[r²SCAN] HfZrSiGeO8 (space group I-4), 1 + 1 superlattice (remark: doubtful): mean electron effective mass = 1.85 m_e
[r²SCAN] NaLiBi2Te4 (space group I-4m2), 1 + 1 superlattice: volume = 31.3 Å³/atom
[GGA-PBE] PdRuFe4 (space group Cmmm), 1 + 1 superlattice: density of states within about 0.4 eV of the Fermi level = 0.975 states/eV per atom, spin polarisation near the Fermi level = -14.72 %, largest spin moment on one atom = 2.728 μB
[r²SCAN] ThBi3 (space group Pm-3m): density of states within about 0.4 eV of the Fermi level = 0.481 states/eV per atom
[PBE+D3(BJ)] zirconium chloride (space group P2/c) (remark: doubtful: the k-points may have missed a band edge, or a crossing of bands): mean electron effective mass = 3.12 m_e
[SevenNet-0 (machine-learned potential)] CsCl-type LiAg (space group Pm-3m): volume = 16.1 Å³/atom; vs measured: volume = 15.90 Å³/atom (diffraction)
[r²SCAN] HfZrCo4 (space group F-43m), 1 + 1 superlattice: density = 10.61 g/cm³, mean distance to the nearest neighbour = 2.542 Å, lattice constant a = 6.814 Å, mean distance from Hf to its 16 nearest neighbours = 2.856 Å, mean distance from Zr to its 16 nearest neighbours = 2.857 Å
[GGA-PBE] KLiNb2O6 (space group R3): mean electron effective mass = 0.97 m_e